PBE+D3(BJ) gives substitutional germanium on the gallium site (site 1 of 2) in ε-gallium selenide (6.25% Ge) a lattice parameter a of 3.786 Å, a cell parameter along the c axis of 15.88 Å, an average distance from the impurity site to the 4 nearest atoms of 2.547 Å and a change in average atomic volume of 0.792 %.

PBEsol gives Na substituting for Sr in SrInAs in P3m1 (11.1% Na) a lattice parameter a of 4.260 Å, a cell parameter along the c axis of 5.489 Å, an average distance from the impurity site to the 3 nearest atoms of 3.058 Å and a change in average atomic volume of -1.149 %.

PBEsol gives substitutional lead on the indium site (site 3 of 3) in hexagonal BiIn7 in No. 187 (14.3% Pb) a lattice parameter a of 6.714 Å, a cell parameter along the c axis of 5.544 Å, an average distance from the impurity site to the 12 nearest atoms of 3.375 Å and a change in average atomic volume of 1.980 %.

PBE gives substitutional tin on the indium site in monoclinic AlInSc2N4 in No. 10 (1 in 4) a lattice parameter a of 5.417 Å, a unit cell dimension b of 3.175 Å, a cell parameter along the c axis of 5.490 Å, an average distance from the impurity site to the 6 nearest atoms of 2.216 Å and a change in average atomic volume of -0.449 %.

PBE predicts that substitutional germanium on the boron site in cubic boron arsenide in No. 216 (1 in 27) has a lattice parameter a of 4.844 Å, an average distance from the impurity site to the 4 nearest atoms of 2.337 Å and a change in average atomic volume of 2.179 %.

PBEsol predicts that Ni substituting for Fe in MnFe2Al in Immm (under +0.75% of biaxial strain in the (100) plane ({110} on the underlying cubic axes), 1 in 16) has a lattice parameter a of 3.950 Å, a unit cell dimension b of 3.990 Å, a cell parameter along the c axis of 5.628 Å, an average distance from the impurity site to the 8 nearest atoms of 2.444 Å and a change in average atomic volume of 0.149 %.

PBE predicts that O substituting for N (site 1 of 2) in β-Si3N4 in P63/m (1 in 16) has a lattice parameter a of 7.711 Å, a cell parameter along the c axis of 2.949 Å, an average distance from the impurity site to the 3 nearest atoms of 1.830 Å and a change in average atomic volume of 1.113 %.

PBE predicts that Si substituting for In (site 2 of 3) in In3Al2AsSb4 in Cm (1 in 9) has a lattice parameter a of 14.91 Å, a unit cell dimension b of 4.497 Å, a cell parameter along the c axis of 11.00 Å, an average distance from the impurity site to the 4 nearest atoms of 2.613 Å and a change in average atomic volume of -1.079 %.

PBE gives Pb substituting for Al (site 2 of 2) in defect chalcopyrite CdAl2Te4 in I-4 (1 in 10) a lattice parameter a of 6.337 Å, a cell parameter along the c axis of 12.06 Å, an average distance from the impurity site to the 4 nearest atoms of 3.035 Å and a change in average atomic volume of 2.551 %.

r2SCAN predicts that substitutional oxygen on the nitrogen site (site 6 of 6) in trigonal AlGa3In2N6 in No. 156 (1 in 24) has a lattice parameter a of 3.285 Å, a cell parameter along the c axis of 16.23 Å, an average distance from the impurity site to the 4 nearest atoms of 2.060 Å and a change in average atomic volume of 0.630 %.

PBEsol predicts that substitutional cobalt on the iron site (site 2 of 3) in monoclinic FeNi in No. 5 (16.7% Co) has a lattice parameter a of 4.299 Å, a unit cell dimension b of 7.452 Å, a cell parameter along the c axis of 4.300 Å, an average distance from the impurity site to the 12 nearest atoms of 2.475 Å and a change in average atomic volume of -0.629 %.

PBEsol gives Si substituting for P (site 1 of 5) in Ga6P5As in P3m1 (20% Si) a lattice parameter a of 3.857 Å, a cell parameter along the c axis of 19.32 Å, an average distance from the impurity site to the 4 nearest atoms of 2.435 Å and a change in average atomic volume of 1.250 %.

PBE gives substitutional carbon on the phosphorus site (next to 6 Al) in hexagonal Al2ScP3 in No. 187 (1 in 12) a lattice parameter a of 3.573 Å, a cell parameter along the c axis of 8.976 Å, an average distance from the impurity site to the 6 nearest atoms of 2.250 Å and a change in average atomic volume of -3.600 %.

LDA gives rhombohedral Al3In2P2As3 in No. 160 a lattice parameter a of 4.036 Å, a cell parameter along the c axis of 49.52 Å, a crystallographic density D_x of 4.260 g/cc, a mean distance to the closest neighbouring atom of 2.439 Å and a minimum nearest-neighbour distance of 2.358 Å.

PBEsol predicts that substitutional chlorine on the tellurium site (next to 3 Al and 1 Cu) in trigonal copper aluminum ditelluride in No. 156 (5.56% Cl) has a lattice parameter a of 4.234 Å, a cell parameter along the c axis of 6.946 Å, an average distance from the impurity site to the 4 nearest atoms of 2.889 Å and a change in average atomic volume of 0.248 %.

PBEsol gives tetragonal CuZrSiP in No. 129 a lattice parameter a of 3.563 Å and a cell parameter along the c axis of 9.359 Å. Measurements on it find a = 3.567, c = 9.447 Å.